Crystal & Space group & System & Functional & Result & expt. \\
\hline
ordered In₀.₅GaAl₀.₅O₃ & C2/c & - & r2SCAN+rVV10 & D_calc 5.73 g/cm3; formation energy with respect to competing phases 43 meV/atom; cohesive energy 5.31 eV per atom & - \\
Ir2MnGa & Fm-3m & (110) surface & DFT (r2SCAN) & surface energy σ 2.08 J m⁻² & - \\
zircon-type O₄ScV & I4₁/amd & gap: G0W0, wavelength: 589, thickness: 500 & G0W0@r2SCAN & calculated G0W0 band gap to which the spectrum is shifted 4.68 eV & optical gap = 3.49 eV (77 K, lowest band of the luminescence excitation spectrum) \\
O₆Sc₃Ti & P2₁/m & - & DFT (r2SCAN) & modulus of rigidity (G) 67 GPa; tensile modulus 179 GPa & - \\
CuScZn & Amm2 & - & RPBE & DFT-RPBE adsorption energy E_ads of H -0.694 eV; adsorption energy of CO calculated with the RPBE functional -1.71 eV; RPBE adsorption energy difference ΔE_H − ΔE_CO 1.02 eV & - \\
Ba₆Ga₂O & P2₁/c & - & hybrid DFT (HSE06) & calculated Eg 0.00 eV & - \\
STl₂ & R3̄m & spin polarisation off & r2SCAN+rVV10 & E_form -0.41 eV per atom & STl2 (R-3): formation enthalpy = -97.1 kJ/mol (298 K) \\
B₂₄MgTi₁₁ & R3̄m & - & DFT (r2SCAN) & magnetic moment per atom 0.00 Bohr magnetons per atom & - \\
OsP₁₆Sb₁₆Sn₁₅Zn₁₆ & P1 & - & r2SCAN+rVV10 & bulk elastic modulus 62 GPa & - \\
N₂Ti₃Zn & P6₃/mmc & chlorine dissolved at low concentration & DFT (r2SCAN) & E_sol(Cl_N) 1.07 eV; solution energy of Cl on the N site at saturation 3.55 eV; volume change per Cl atom substituting for N 7.2 Å³ & - \\
Pt₂SnTe₃(0001) surface & P3̄m1 & - & r2SCAN+rVV10 & WF 4.21 eV & - \\
AgCuHgSnSe4 & I-4 & (213) surface & DFT (r2SCAN) & surface energy σ 0.37 J m⁻² & - \\
PTe₂Ti₂(0001) surface & R3̄m & - & r2SCAN+D4 & WF 5.05 eV & - \\
Nb₄O₅(201) surface & P4₂/nmc & - & the study of adsorption in HSE06+D4 (starting from r2SCAN's structures) & adsorption energy of hydrogen from HSE06 with the D4 dispersion correction -1.02 eV & - \\
Ti3Ta2C4 & P-3m1 & - & DFT (r2SCAN) & D_calc 8.98 g/cm3; formation energy with respect to competing phases 10 meV/atom; cohesive energy 7.62 eV per atom; Fermi-level density of states 0.20 per eV per atom & - \\
CuInSe₄Zn₂ & I4̄2m & - & NEVPT2 & ligand-field excitation energy to the ⁴T_1(F) state of cobalt(II) 0.794 eV; Co²⁺ ⁴A_2 → ⁴T_1(P) transition energy 2.33 eV & - \\
MnO₃Zn & R3̄ & - & DFT (r2SCAN) & modulus of rigidity (G) 63 GPa; tensile modulus 172 GPa & - \\
FeNa₆O₁₆S₄ & P2₁/c & - & r2SCAN+rVV10 & calculated Eg 1.26 eV & - \\
O₆Y₃Zr(112̄0) surface & R3̄ & - & r2SCAN+rVV10 & VBM depth below vacuum 3.14 eV & - \\
Mg4Zn12SeS15 & R3m & (10-11) surface & DFT (r2SCAN) & surface energy σ 0.55 J m⁻² & - \\
Cs₂SrTe₂ & P2₁/c & spin polarisation off & DFT (r2SCAN) & volume 53.3 Å³ per atom & - \\
AsMgPSi(102) surface & I2₁2₁2₁ & - & r2SCAN+rVV10 & surface energy σ 0.95 J m⁻² & - \\
Bi₂O₆Te & Cmce & - & G0W0@r2SCAN & calculated fundamental band gap from G₀W₀ 3.25 eV & - \\
Cs₂Te₃ & Cmc2₁ & - & hybrid DFT (HSE06) & E_form -0.86 eV per atom & - \\